DFT results

Formula	Space group	System	Theory	Remark	Result	experiment
TaTiSi4	No. 11	-	LDA	-	cell volume per atom 14 Å³/atom	-
ZnMg3O4	No. 215	-	HSE06@PBE	-	computed lowest direct band-gap energy E_dir 4.313 eV	-
PbSrTi2O6	P4mm	+1.5% uniaxial strain along [110]	rVV10	-	cell volume per atom 13 Å³/atom	-
AgRbO	No. 139	-	MACE-MPA-0+D3(BJ) (machine-learned potential)	-	cell volume per atom 25 Å³/atom	volume = 23.74 Å³/atom (diffraction)
LuNaS2	No. 166	sheared by +3.6% between the [1-100] and [11-20] axes	PBE	doubtful	m_e* 0.52 mₑ	-
AgNO2	No. 44	-	PBE0	-	computed bandgap 3.5 eV	-
CdZnTe2	No. 160	+0.75% (0001) biaxial strain	PBE	-	energy difference ΔE with respect to the unstrained lattice 0.669 meV/atom; mean in-plane stress σ_∥ (positive = tensile) 0.534 GPa	-
InBAsSb	No. 160	-	PET-MAD-S 1.6 (machine-learned potential)	-	cell volume per atom 23 Å³/atom	-